Simulation summary

- Bi3Sr4 (I-43d, #220), +2.4% [111] uniaxial strain: LAK atomic volume 39.6 Å3/atom [expt.: unstrained Bi3Sr4 (I-43d): volume = 36.81 Å³/atom (diffraction)]
- alpha-SnSe (Pnma), -0.8% biaxial strain in the (100) plane: rev-vdW-DF2 lowest zone-centre optic mode frequency (negative when imaginary) 28.90 1/cm
- SnSrO3 (Cmmm, #65), using the SrTiO3 cell parameters: GGA-PBEsol effective mass of electrons 0.25 m₀
- Ni (Fm-3m, #225): GGA-PBE atomic volume 10.9 Å3/atom [expt.: volume = 10.94 Å³/atom (diffraction)]
- α-KHF2 (I4/mcm, #140), -1.5% [100] uniaxial strain: GGA-PBE static dielectric constant ε0 6.4
- PbFe2BaO6 (P4/mmm, #123): HSE03 highest spin moment of any atom 3.684 μB
- K2NiF4-type ZrBa2O4, -1.5% [110] uniaxial strain: rigid-ion Morse (force field) atomic volume 16.9 Å3/atom [expt.: unstrained ZrBa2O4 (I4/mmm): volume = 17.16 Å³/atom (diffraction)]
- HfSiC2 (P3m1, #156), +1% [0001] uniaxial strain: HSE06@PBE calculated band gap 1.82 eV
- FeSi-type RuSi: AM05 atomic volume 12.8 Å3/atom
- TiO2 (P3_221, #154), +1.5% (0001) biaxial strain: GGA-PBEsol effective mass of electrons 1.15 m₀ [expt.: unstrained TiO2 (anatase, I41/amd): electron mass = 1 m_e (single crystal)]
- SiC7 (P-43m, #215), under biaxial strain of +2% in the (001) plane, other dimensions fixed: GGA-PBE lowest zone-centre optic mode frequency (negative when imaginary) 518.7 1/cm, direction-averaged optical dielectric constant 6.596
- ZrHfSr2O6 (P4/mcc, #124), +1.5% (001) biaxial strain: GGA-PBE out-of-plane strain normal to (001) -0.731 %
- ZnGeN2 (Ima2, #46), pressurized to 5 GPa: r²SCAN unit cell dimension a 5.480 Å, b 7.083 Å, unit-cell edge length c 5.214 Å, mass density 5.449 g cm⁻³, average distance from each atom to its closest neighbor 1.840 Å, minimum first-shell coordination distance d_min of Zn 1.915 Å
- NbW2RuO8 (Cmmm, #65), +3% [001] uniaxial strain: GGA-PBEsol calculated band gap 0.00 eV
- Ga3Gd2Ge4 (Cmce, #64): PBE+U net spin moment 0.00 Bohr magnetons per atom
- corundum-type Ta2Mg4O9 (P-3c1, #165), -1.2% (11-20) biaxial strain: GGA-PBEsol (remark: doubtful) mh* (harmonic average over directions) 1.256 m₀
- Ga5InP3As3 (P3m1, #156): GFN1-xTB (tight binding) elastic stiffness constant C44 24.84 GPa
- P2Se3 (R-3m): DFT-LDA (remark: doubtful: the gap is so narrow that the bands may be crossed or inverted) calculated band gap 0.06 eV
- Al3In3PAs5 (Cm, #8), -4.5% [001] uniaxial strain: DFT-LDA calculated lowest direct band-gap energy E_dir 0.444 eV
- Ag3CuNi2Sn2 (Pm), +2% biaxial strain in the (001) plane, other dimensions held: GGA-PBEsol density of states within about 0.4 eV of the Fermi energy 0.444 states/eV per atom, E(ε) − E(0) 9.898 meV per atom, direction-averaged in-plane stress σip (positive for tension) 4.908 GPa
- Sr2HfTiO6 (Amm2), -2% uniaxial strain along [010]: GGA-PBE (remark: doubtful) mh* (harmonic average over directions) 1.536 m₀
- Ti2Hf2C3N (R3m, #160): optB88-vdW atomic volume 11.1 Å3/atom
- Au4Li12SO11 (Amm2, #38), +0.75% [010] uniaxial strain: PBE0@PBE (remark: doubtful: the step to a band edge, which was taken from another method's bands, may not hold here) calculated band gap 3.54 eV
- cubic TiBaO3: DFT-LDA direction-averaged optical dielectric constant 6.803, isotropically averaged refractive index n(λ → ∞) 2.608, optical anisotropy Δn (ne − no) 0.000 [expt.: refractive index = 2.4 (cubic perovskite, single crystal, paraelectric phase); TiBaO3 (P4mm): electronic permittivity = 5.4, size of the birefringence = 0.097 (single crystal, at 450 nm)]